VTiLaO6 (P4mm) was studied in r2SCAN meta-GGA, where its volume equals 12.4 Å³/atom. Within r2SCAN meta-GGA, MnSr2OS3 (P1) is found to have a largest atomic moment of 4.23 μB, a magnetisation of 0.00 T and a lead of parallel spins over the best other order of -134 meV per magnetic atom. Within r2SCAN meta-GGA, Cu2GeO5 (C2/c) is found to have a volume of 9.7 Å³/atom. Within r2SCAN meta-GGA, K8SrCaW4ReO20(AsO4) (P1) is found to have a shear modulus of 13 GPa and a Young's modulus of 33 GPa. Within r2SCAN meta-GGA, Mn11V3Nb4(10-13) surface (P-3m1) is found to have a surface energy of 2.36 J/m2. Within r2SCAN meta-GGA, Co2MnAl (Fm-3m) is found to have a shear modulus of 118 GPa and a Young's modulus of 295 GPa. Al2CN (R-3m) was studied in r2SCAN meta-GGA, where its density equals 3.23 g/cm³ and its cohesive energy equals 5.45 eV/atom. La3Si3Sb (C2/m) was studied in r2SCAN meta-GGA, where its density equals 5.26 g/cm³, its energy above competing phases equals 57 meV/atom, its cohesive energy equals 4.98 eV/atom and its states at Fermi level equals 0.37 per eV per atom. Os3Fe9Mn4Nb4Ge4(01-12) surface (R3) was studied in r2SCAN+rVV10, where its surface energy equals 2.58 J/m2. NiSb2Te5 (R-3) was studied in r2SCAN+rVV10, where its formation energy equals -0.13 eV/atom. Fe6Co7Ni10Si7O40 (Cm) was studied in r2SCAN meta-GGA, where its formation energy equals -1.82 eV/atom. Au6Ti (Pnma) was studied in r2SCAN meta-GGA, where its formation energy equals -0.21 eV/atom. ringwoodite (Mg2SiO4) was studied in HSE06 hybrid DFT, where its theoretical least direct gap equals 7.00 eV. As measured, Mg2SiO4 (forsterite, Pnma) has a band gap of 7.8 eV. Sc2CuTeO6 (Pnma) was studied in r2SCAN+rVV10, where its largest atomic moment equals 0.57 μB, its magnetisation equals 0.00 T and its lead of parallel spins over the best other order equals -48 meV per magnetic atom. Within r2SCAN meta-GGA, OsSnNa2O6 (P-1) is found to have a shear modulus of 38 GPa and a Young's modulus of 98 GPa. Bi2Cu4Te3Se2 (R-3m) was studied in HSEsol, where its density equals 7.62 g/cm³ and its energy above competing phases equals 33 meV/atom. Within r2SCAN meta-GGA, TcV2MgO6 (R3) is found to have a density of 5.20 g/cm³, a cohesive energy of 5.85 eV/atom and a states at Fermi level of 0.15 per eV per atom. AsTeCl (F-43m) was studied in r2SCAN+rVV10, where its volume equals 27.9 Å³/atom. B2O3 (Imm2) was studied in HSE06 hybrid DFT, where its theoretical band gap equals 8.53 eV. When B2O3 (phase not stated) is measured, the band gap is 9.0 eV. TlCsGe2Te3 (P213) was studied in HSE06 hybrid DFT, where its theoretical least direct gap equals 1.79 eV and its theoretical band gap with spin-orbit coupling equals 1.39 eV. Within r2SCAN+rVV10, MnCr2(21-30) surface (P-3m1) is found to have a work function of 4.44 eV. Sn3Hf (Pmmm) was studied in r2SCAN meta-GGA, where its formation energy equals -0.15 eV/atom. γ-InSe (R3m) was studied in r2SCAN+rVV10, where its density equals 5.47 g/cm³, its energy above competing phases equals -42 meV/atom and its cohesive energy equals 3.33 eV/atom. Experiment gives it a density of 5.53 g/cm³ (rhombohedral). Within r2SCAN meta-GGA, CrSi2 (I4/mmm) is found to have a bulk modulus of 215 GPa. Experimentally, CrSi2 (P6222) has a bulk modulus of 172 GPa (single crystal).